Calculated properties

formula; space group; system; lab value; functional; remark; incompressibility [GPa]
Hf3TiN4; P4/mmm; -; -; PET-OMAD-S (machine-learned potential); -; 248
tungsten molybdenum boride WMoB; P3m1; -; -; PET-OMat-S (machine-learned potential); -; 261
Sn2SbAs; P4/mmm; -; -; GGA-PBEsol; -; 65
TiCu2Al; Fm-3m; -; -; GGA-PBEsol; -; 148
HfGeS; P4/nmm; -; -; PET-OMAD-S (machine-learned potential); -; 132
GeSi3; R3m; -; -; GGA-PBEsol; -; 87
strontium silicide SrSi2; P6/mmm; -; SrSi2 (SrSi2 type, P4332): bulk modulus 50.3 GPa; r2SCAN+D3(BJ)-ATM; -; 61
iridium nitride Ir2N; Fm-3m; -; -; MACE-MPA-0 (machine-learned potential); doubtful: the cell is unstable against strain in DFT; 345
SiC; P3m1; +1.5% biaxial strain in the (0001) plane; unstrained SiC (phase not stated): bulk modulus 214 GPa (ceramic, armour-grade tile, density 3.155 g/cm3, ultrasonic); GGA-PBEsol; -; 186
RuCuAl2 intermetallic; P4/mmm; -; -; r²SCAN; -; 173
RhCuAl intermetallic; F-43m; -; -; DFT-LDA; -; 163
strontium nitride Sr2N; R-3m; -; bulk modulus 33 GPa (synchrotron powder XRD in a diamond-anvil cell at room temperature); GGA-PBE; -; 26